First-principles data

crystal & space group & system & theory & V/N [Å³/atom] & lab value \\
\hline
In2CTe & R3m, #160 & (0001) biaxial strain, ε = -1% & DFT (PBE) & 25.3 & - \\
CoRh & P-6m2, #187 & - & DFT (PBE) & 12.8 & - \\
GaAl3As4 & Amm2, #38 & +1.5% [100] uniaxial strain & CHGNet 0.3.0 (machine-learned potential) & 23.6 & - \\
SnSiGe2 & P3m1 & at 3 GPa & MACE-MPA-0 (machine-learned potential) & 24.3 & - \\
cubic lanthanum aluminate & Pm-3m, #221 & - & r2SCAN meta-GGA & 10.9 & volume 11.11 Å³/atom (diffraction) \\
CrB-type strontium monosilicide & Cmcm, #63 & - & DFT (PBE) & 27.7 & volume 27.64 Å³/atom (diffraction) \\
InGaSe2 & R3m, #160 & - & SevenNet-0+D3(BJ) (machine-learned potential) & 27.3 & - \\
LaYPt4Sn4 & P4mm, #99 & - & DFT (PBE) & 23.2 & - \\